Calculated properties

With DFT (r2SCAN), we obtain for B5P2AsSb2 [R3m, no. 160] (12% unlike-species pairs, R3m ordering) a mean electron effective mass of 0.33 electron masses.

With DFT (r2SCAN), we obtain for Mg3Y3Au2Cu [P-62m] (+1.2% biaxial strain in the (11-20) plane) a volume of 22.4 Å³ per atom.

With hybrid DFT (HSE06), we obtain for Mg2Ge2NSb3 [C2, no. 5] a calculated smallest direct gap of 0.790 eV.

With rev-vdW-DF2+U, we obtain for GeZrO3 [Pm-3m, no. 221] a median energy of the optical transitions of 4.347 eV.

With DFT (r2SCAN), we obtain for GaIn3Au2Ag10 [Pmmm, no. 47] (lattice fixed to that of Ag10Au2In3Bi) a calculated band gap of 0.00 eV.

With DFT (PBEsol), we obtain for PtCuF6 [R-3] (at 4 GPa) (remark: doubtful: the cells may be in different spin or electronic states, so their differences needn't come from the stated change) a net magnetic moment of 0.12 μB per atom.

Calculations on PdK2S2 [Cmc2_1, no. 36] with hybrid DFT (HSE06) (remark: doubtful: it includes the strain energy of another functional's geometry) yield an energy relative to the Immm structure of 14.29 meV/atom.

With HSE06+BSE, we obtain for PbMgS2 [Pmc2_1, no. 26] a binding energy of the lowest direct exciton of 0.502 eV, an energy of the lowest bright exciton of 2.670 eV and a refractive index at 589 nm with excitons of 2.738.

With DFT (r2SCAN), we obtain for Au2AgSb [P4/mmm] a density of 13.23 g/cm³, a mean distance to the nearest neighbour of 2.863 Å, a lattice constant a of 3.666 Å, a lattice constant c of 5.823 Å and a mean distance from the Ag site to its 8 nearest neighbours of 2.940 Å.

With DFT (r2SCAN), we obtain for Ba3Sr2CaPd3Ag3 [C2] (+1% biaxial strain in the (100) plane) a volume of 30.9 Å³ per atom.

Calculations on monoclinic Co2NiSe4 [C2/m, no. 12] with DFT (PBEsol) yield a volume of 15.6 Å³ per atom.

With PBEsol+D3, we obtain for ordered Al0.8Ga0.2As [I-4, no. 82] (remark: doubtful) a mean electron effective mass of 0.31 electron masses.

With DFT (r2SCAN), we obtain for Hf3C2Sb [P6_3/mmc, no. 194] (biaxially strained by +0.75% in the (0001) plane) a strain normal to the (0001) plane of -0.506 %.

Calculations on Ga3Zn3Hf [R-3m, no. 166] with DFT (PBEsol) yield a formation energy of -0.19 eV per atom.

Calculations on ZrSiS4 [I4_1/a, no. 88] with SevenNet-l3i5 (machine-learned potential) yield a volume of 19.3 Å³ per atom.

Calculations on tetragonal InAgSe2 (biaxially strained by +0.5% in the (110) plane) with OFR2 yield a volume of 27.5 Å³ per atom. In experiments on unstrained InAgSe2 (I-42d), the volume is 27.00 Å³/atom (diffraction).

With BEEF-vdW, we obtain for Al2Ni3PdHf2 [P3m1, no. 156] (-1.5% uniaxial deformation along [11-20]) a density of states within about 0.2 eV of the Fermi level of 0.595 states/eV per atom.

With vdW-DF-cx, we obtain for SnPd [P6/mmm, no. 191] (remark: doubtful) a density of states within about 0.2 eV of the Fermi level of 0.581 states/eV per atom.

With DFT (r2SCAN), we obtain for MnCu2Pt2 [R-3m, no. 166] (remark: not the ground state) a bulk modulus of 183 GPa.

With AM05, we obtain for Fe5Ge [P4/mmm, no. 123] a density of states within about 0.2 eV of the Fermi level of 0.824 states/eV per atom, a spin polarisation near the Fermi level of -44.88 % and a largest spin moment on one atom of 2.527 μB.

Calculations on VGaMn3Se8 [R3m, no. 160] (biaxially strained by -1% in the (0001) plane) with hybrid DFT (HSE06) (remark: doubtful) yield a calculated band gap of 0.00 eV.

Calculations on VNiSi [P-62m] with DFT (r2SCAN) (remark: not the ground state) yield a formation energy of -0.61 eV per atom.

With DFT (PBEsol), we obtain for SrPtSn [P213] a volume of 27.9 Å³ per atom. As measured, SrPtSn (Pnma) has a volume of 23.97 Å³/atom (diffraction).

Calculations on Fe3Ta2Hf [P4/mmm, no. 123] with PET-OMat-S (machine-learned potential) yield a formation energy of -0.22 eV per atom.